Simulation summary

In the lab, ZnIn2S4 (R3m) shows a band gap of 2.86 eV (single crystal, optical absorption at room temperature). Within hybrid DFT (HSE06), rhombohedral ZnIn2S4 [R3m] is found to have a theoretical lowest direct bandgap of 1.197 eV.
CsGeCl3 [P21/m] was studied in PET-OMat-S (machine-learned potential), where its atomic volume equals 38.0 Å^3/atom.
Within DFT-PBEsol, the (010) VTiO4 surface [Cmmm] (13.0 Å film) is found to have a net spin moment of 0.17 μB per atom.
AuCu3 [P-6m2] was studied in DFT-PBEsol, where its average DOS within approximately ±0.4 eV of the Fermi level equals 0.314 states/eV per atom.